DFT results

ZrSn₃S₈ (R-3m), +1.5% (0001) biaxial strain
functional: GGA-PBEsol
mean electron effective mass: 0.16 electron masses

6R-tantalum(IV) selenide, initially R3m, polymorph 2
functional: r2SCAN+rVV10
calculated band gap: 0.00 eV
expt.: TaSe2 (P63/mmc): band gap = 0 eV (a metal, no gap)